{"formula": "barium manganese arsenide BaMn2As2", "sg": "I4/mmm", "xc": "DFT-PBEsol", "lattice constant a [Å]": 4.004, "lattice constant c [Å]": 13.02, "density [g/cm³]": 6.317, "mean distance to the nearest neighbour [Å]": 2.633, "shortest distance from As to its first shell of neighbours [Å]": 2.446, "longest distance from As to its first shell of neighbours [Å]": 2.446, "experiment": "a = 4.168, c = 13.468 Å (tetragonal ThCr2Si2-type, 300 K, neutron powder diffraction)"}